Simulation summary

[BEEF-vdW] tetragonal Ti2Ni [No. 140] (remark: doubtful: it includes the strain energy of another functional's geometry): formation enthalpy = -0.25 eV per atom; vs experiment: Ti2Ni (Fd-3m): formation enthalpy = -0.2622 eV/atom (solution calorimetry in liquid Al)
[DFT-r2SCAN] Pb2GeSe3 [C2/m]: theoretical energy gap = 0.34 eV
[DFT-r2SCAN] Y3InS [Cmcm]: volume = 26.4 A^3/atom
[MS-PBEl] orthorhombic YTiCu6 [No. 25]: average DOS within approximately ±0.4 eV of the Fermi level = 0.558 states/eV per atom